Computed values

## Ge1 Si3 (Imm2), +0.5% (010) biaxial strain
GGA-PBEsol results
volume: 20.9 Å³ per atom

## O6 Rb1 W2 (Fd-3m)
DFT-LDA results
formation energy: -2.45 eV per atom

## CuCo2S4 (Fd-3m), +1.6% biaxial strain in the (001) plane
GGA-PBE results
calculated band gap: 0.00 eV
measured: unstrained CuCo2S4 (Fd-3m): band gap = 0 eV (a metal, no gap)

## Al1 O3 Y1 (Imma)
PBEsol+D3(BJ)-ATM results
mean electron effective mass: 0.77 electron masses

## Al6 N5 P1 (P3m1)
GGA-PBEsol results
density of states within about 0.4 eV of the Fermi level: 0.079 states/eV per atom

## lacunar spinel Mo4AlS8 (F-43m)
MACE-MPA-0 (machine-learned potential) results
volume: 18.1 Å³ per atom
measured: volume = 17.65 Å³/atom (diffraction)

## Fe3 O6 Te1 (R3)
GGA-PBE results
net magnetic moment: 0.42 μB per atom

## Al5 Cu4 Ni1 (C2/m)
PET-OMat-S (machine-learned potential) results
shear modulus (Hill average): 64.45 GPa
Young's modulus (Hill average): 163.5 GPa

## As1 Nb1 (I4_1md)
PET-OMat-S (machine-learned potential) results
remark: without LO-TO splitting
highest zone-center phonon frequency: 269 cm⁻¹
measured: highest zone-centre phonon = 275 cm⁻¹ (body-centred tetragonal, non-centrosymmetric (C4v), single crystal, 300 K, Raman spectroscopy)

## scheelite-type RbTcO4 (I41/a)
B3LYP results
calculated band gap: 5.24 eV

## Ba3 Nb1 O7 Rh1 (I4mm)
GGA-PBEsol results
formation energy: -2.49 eV per atom

## Cl1 F1 O1 Pb2 (Cmme), +2.4% (001) biaxial strain
MACE-MPA-0 (machine-learned potential) results
volume: 23.1 Å³ per atom
measured: unstrained Cl1 F1 O1 Pb2 (Cmme): volume = 20.55 Å³/atom (diffraction)

## Mo2 Se8 V1 W1 (Pmm2)
rev-vdW-DF2 results
density: 7.202 g/cm³
mean distance to the nearest neighbour: 2.520 Å
lattice constant a: 3.306 Å
lattice constant b: 12.87 Å
lattice constant c: 5.737 Å
mean distance from the Se site to its 3 nearest neighbours: 2.527 Å

## Bi1 Ga2 N3 (Cm)
GGA-PBE results
mean electron effective mass: 0.43 electron masses

## Re1 S1 Se1 (P-6m2)
PBE+D3(BJ) results
formation energy: -0.24 eV per atom

## Co1 Ni3 Pd2 (Amm2), -3.6% equibiaxial strain in (001), other strain components zero
EAM (force field) results
energy relative to the unstrained cell: 38.85 meV/atom
mean in-plane stress, positive in tension: -15.74 GPa

## LiCu (R-3m)
vdW-DF-cx results
calculated band gap: 0.00 eV

## Al2 C4 Ti3 W3 (P-3m1)
LAK results
density of states within about 0.4 eV of the Fermi level: 0.319 states/eV per atom

## As1 Bi3 Ga4 (Amm2), lattice fixed to that of Ga4AsSb3
GGA-PBE results
density of states within about 0.2 eV of the Fermi level: 0.098 states/eV per atom

## Bi1 Sb1 (F-43m)
PBE+D3(BJ) results
density of states within about 0.2 eV of the Fermi level: 0.496 states/eV per atom
mean Fermi velocity: 5.456 10⁵ m/s
energy relative to the R3m structure: 369.7 meV/atom

## Os (P63/mmc)
r²SCAN results
elastic constant C13: 244.6 GPa
elastic constant C33: 887.4 GPa
elastic constant C44: 269.6 GPa
Poisson's ratio (Hill average): 0.239
longitudinal speed of sound in a polycrystal: 5.995 km/s
transverse speed of sound in a polycrystal: 3.511 km/s
measured: C13 = 217.8 GPa (single crystal, 300 K), C33 = 819.9 GPa (single crystal, 300 K), C44 = 270 GPa (single crystal), Poisson's ratio = 0.253 (A3 (hcp)), longitudinal speed of sound = 5.75 km/s (polycrystal, 293 K), transverse speed of sound = 3340 m/s, or 3.34 km/s (hcp)

## O8 Si3 Sn1 (C2/m)
GGA-PBEsol results
volume: 8.8 Å³ per atom

## Lu1 O3 Sc1 (P3m1)
GGA-PBEsol results
volume: 11.7 Å³ per atom

## C2 Hf1 N2 Ta3 (P3m1), -2.4% axial strain in the [0001] direction
GGA-PBE results
volume: 11.6 Å³ per atom

## Co1 Ni2 Pd1 (F-43m)
optB88-vdW results
density of states within about 0.2 eV of the Fermi level: 1.351 states/eV per atom
mean Fermi velocity: 2.170 10⁵ m/s
spin polarisation near the Fermi level: -74.77 %
largest spin moment on one atom: 1.950 μB

## B1 Co4 Y1 (P6/mmm), without spin polarization
GGA-PBE results
lattice constant a: 4.948 Å
lattice constant c: 6.871 Å
density: 7.648 g/cm³
mean distance to the nearest neighbour: 2.253 Å
measured: B1 Co4 Y1 (P6/mmm): a = 5.02, c = 6.893 Å (diffraction)

## rock-salt GeSe (Fm-3m), under 1.5 GPa
PW91 results
volume: 22.2 Å³ per atom
measured: GeSe (Pnma) at ambient pressure: volume = 22.57 Å³/atom (diffraction)

## YSc2InN4 (P2/m)
GGA-PBE results
hole mass (harmonic mean over directions): 0.424 m_e

## alpha-MoTe2, +2.4% axial strain in the [1-100] direction
r²SCAN+rVV10 results
lowest optical phonon at the zone centre (negative if imaginary): 23.09 cm⁻¹

## As1 In4 P2 Sb1 (P-4m2), -1.5% (001) biaxial strain
MACE-MPA-0 (machine-learned potential) results
remark: without LO-TO splitting
highest zone-center phonon frequency: 305 cm⁻¹

## Br1 Li1 O4, 2D sheet
GGA-PBE results
electron affinity: 5.11 eV

## Rb2WCl6 (Fm-3m)
GGA-PBE results
density of states within about 0.2 eV of the Fermi level: 1.345 states/eV per atom
shear modulus (Hill average): 5.12 GPa
Young's modulus (Hill average): 13.19 GPa
elastic constant C11: 15.57 GPa
elastic constant C12: 7.85 GPa
elastic constant C44: 6.18 GPa